Calculations on Sn2GeSeS2 in Cm with PET-MAD-S 1.6 (machine-learned potential) (remark: doubtful: it relaxed to a cell whose proportions differ from the given one's by over 8%) yield a bulk modulus of 28 GPa.
With LDA, we obtain for Pt3Cu in Cmmm (remark: doubtful) a mean Fermi velocity of 4.628 10⁵ m/s.
With r2SCAN+SOC, we obtain for KTlPdCl3Br in Pm a volume of 31.0 Å³ per atom.
Calculations on Ba2Sr2Ag in P4/mmm (lattice parameters set to Ba2Sr2Cu values) with PBEsol yield a resistivity times mean free path, ρλ (along c) of 27.69 10⁻¹⁶ Ω m².
With PET-MAD-S 1.6 (machine-learned potential), we obtain for HfIrCu in Cmcm ((010) in-plane biaxial strain of -2.25%) an energy relative to the unstrained cell of 14.66 meV/atom and a mean in-plane stress, positive in tension of -6.414 GPa.
Calculations on GaTlF6 in R-3 with PBEsol yield a computed smallest direct gap of 2.985 eV.
With r2SCAN, we obtain for BaAu2ZnGa in I-4m2 a density of states within about 0.2 eV of the Fermi level of 0.463 states/eV per atom, a Drude plasma energy (mean over directions) of 4.695 eV, a Drude plasma energy (in the basal plane) of 5.244 eV, a Drude plasma energy (along c) of 3.336 eV, a resistivity times mean free path, ρλ (mean over directions) of 16.09 10⁻¹⁶ Ω m² and a resistivity times mean free path, ρλ (in the basal plane) of 12.67 10⁻¹⁶ Ω m².
Experiment gives CdZn3Se4 (alloy, F-43m) a band gap of 2.46 eV (film, 15 K, photoluminescence). Calculations on CdZn3Se4 in P-4m2 with LDA yield a computed band gap of 0.90 eV.
Calculations on SnMgTe2 in P3m1 with rVV10 (remark: without LO-TO splitting) yield a highest zone-center phonon frequency of 262 cm⁻¹.
Calculations on Al5As2P3 in R3m ((0001) in-plane biaxial strain of +0.75%) with DD-r2SCANH yield a computed smallest direct gap of 3.293 eV.
With HSE12, we obtain for NbGa in Cmcm (remark: without LO-TO splitting) a highest zone-center phonon frequency of 308 cm⁻¹.
With r2SCAN, we obtain for InGa2Sb3 in Imm2 a formation energy of -0.23 eV per atom.